DFT results

formula & symmetry & case & measured & functional & remark & result \\
\hline
gallium(II) selenide & - & ultrathin sheet, -3% uniaxial strain in its plane, at right angles to a shortest lattice vector & - & HSE06@PBE & - & electron affinity (EA) 3.59 eV \\
indium scandium oxide InScO3 & P3m1 & -1.2% biaxial strain in the (11-20) plane & - & MACE-MPA-0 (machine-learned potential) & - & atomic volume 12.0 Å3/atom \\
orthorhombic zinc silicon nitride & Pna21 & -2% uniaxial strain along [001] & - & GLLB-SC & - & hole effective mass (harmonic mean over directions) 1.209 m_0 \\
Cu4O2SeS & P2 & - & - & DFT-PBEsol & - & density of states N(E) averaged over approximately EF ± 0.2 eV 0.431 states/eV per atom \\
CoNiCu2 & P3m1 & - & - & PET-OMat-S (machine-learned potential) & - & elastic stiffness coefficient c44 51.51 GPa \\
CrSn2 & Fddd & - & volume 19.60 Å³/atom (diffraction) & MACE-MPA-0 (machine-learned potential) & not the ground state & atomic volume 20.1 Å3/atom \\
thorium chromium boride ThCr2B6 & Immm & -3% uniaxial strain along [001] & - & DFT-PBEsol & - & density of states N(E) averaged over approximately EF ± 0.2 eV 0.350 states/eV per atom; strain energy per atom 14.29 meV/atom; uniaxial stress σ (positive in tension) -16.68 GPa \\
Mo2Se3S & - & sheet & - & PET-MAD-S 1.6 (machine-learned potential) & without LO-TO splitting & highest-frequency Γ mode without LO–TO splitting 398 1/cm \\
ordered Sn0.125Ge0.75Si0.125 & R3m & - & - & WC & - & atomic volume 24.5 Å3/atom \\
tantalum vanadium oxide TaVO5 & P2/m & - & - & HSEsol & - & theoretical Eg 2.05 eV \\
V5B2Si T2 phase & - & -1.2% uniaxial strain along [100] & - & WC & - & density of states N(E) averaged over approximately EF ± 0.4 eV 0.470 states/eV per atom \\
ordered Ta0.75Nb0.25N & C2 & +2.25% shear strain between [010] and [100] & - & DFT-PBEsol & - & hole effective mass (harmonic mean over directions) 0.168 m_0; strain energy per atom 4.112 meV/atom; shear stress 5.495 GPa \\
divanadium hydride & I41/amd & -2% biaxial strain in the (100) plane & - & PET-MAD-S 1.6 (machine-learned potential) & - & strain energy per atom 8.410 meV/atom; average in-plane stress (tensile positive) -7.228 GPa \\
Bi3SbTe6 & - & ultrathin sheet & - & DFT-r2SCAN & - & ionization potential 5.37 eV \\
ordered Sn0.5Ge0.5C7 & P-42m & - & - & GFN1-xTB (tight binding) & - & minimum optical phonon frequency ω_min at the Γ point (imaginary modes negative) 183.4 1/cm \\
ordered Ga0.125Al0.875N & Pmm2 & +1.5% uniaxial strain along [001], other dimensions held & - & DFT-PBEsol & - & theoretical minimum direct band gap 3.159 eV \\